DFT results

Calculations on NiMnP2O7 in C2, #5 with r²SCAN+U yield a net magnetic moment μ of 0.0 μB per atom. Calculations on Ba3Zn2Sb2Te2 in R-3m, #166 with r²SCAN+rVV10 yield an atomic volume of 35 A^3/atom. With r²SCAN, we obtain for EuAuAl in Pnma, #62 a bulk modulus of 71 GPa. Calculations on U2Rh2Sn in P4/mbm, #127 with GGA-PBE yield a ΔE_f of -0.5 eV per atom. Calculations on Mn4TiO8 in C2/m, #12 with r²SCAN+U yield a largest atomic magnetic moment of 4.14 Bohr magnetons, a saturation magnetization of 0.00 T and an energy by which FM order is favored over the best competing order of -12 meV per magnetic atom. With r²SCAN, we obtain for Ti3VC2N2 in R-3m, #166 a shear modulus of elasticity of 212 GPa and an elastic modulus of 513 GPa. With r²SCAN, we obtain for CrWI2Cl4 in P-1 an atomic volume of 31 A^3/atom. With r²SCAN0, we obtain for CsBePO4 in Pnma, #62 a theoretical min. direct gap of 8.29 eV, a density ρ of 4.02 g/cm3 and a ΔE vs. competing phases of -90 meV atom⁻¹. Calculations on Ca6NiGaSn in Immm with r²SCAN yield an atomic volume of 29 A^3/atom. Calculations on VCl2F2 in P2/c with r²SCAN+rVV10 yield a density ρ of 2.81 g/cm3, a ΔE vs. competing phases of 23 meV atom⁻¹ and an E_coh per atom of 4.14 eV per atom. Calculations on NiCrF6 in R-3, #148 with r²SCAN+U+rVV10 fit to orders yield a width of the magnon spectrum from mapping the energies of magnetic orders onto a spin model of 22 meV and a Weiss constant from a fit to ordered spin states of -70 K. Calculations on CsFeO(SeO3) in P2_1, #4 with GGA-PBE yield a net magnetic moment μ of 0.0 μB per atom. Experiment gives CsCu3O2 (P-3m1) a volume of 21.65 Å³/atom (diffraction). Calculations on CsCu3O2 in P-3m1, #164 with GGA-PBE yield an atomic volume of 22 A^3/atom. With the Hubbard-I limit (on PBEsol, with multiplets scaled to measurement), we obtain for Eu2Ge2O7 in C2/m an energy to transfer an electron from the filled bands into the 4f shell of 3.49 eV and a lanthanide valence in the Hubbard-I approximation of 3. With r²SCAN+rVV10, we obtain for ordered Hg0.5Cd0.5Te in I-42d, #122 a ΔE_f of -0.3 eV per atom. With r²SCAN, we obtain for FeTiN2 in R-3m, #166 a net magnetic moment μ of 0.0 μB per atom.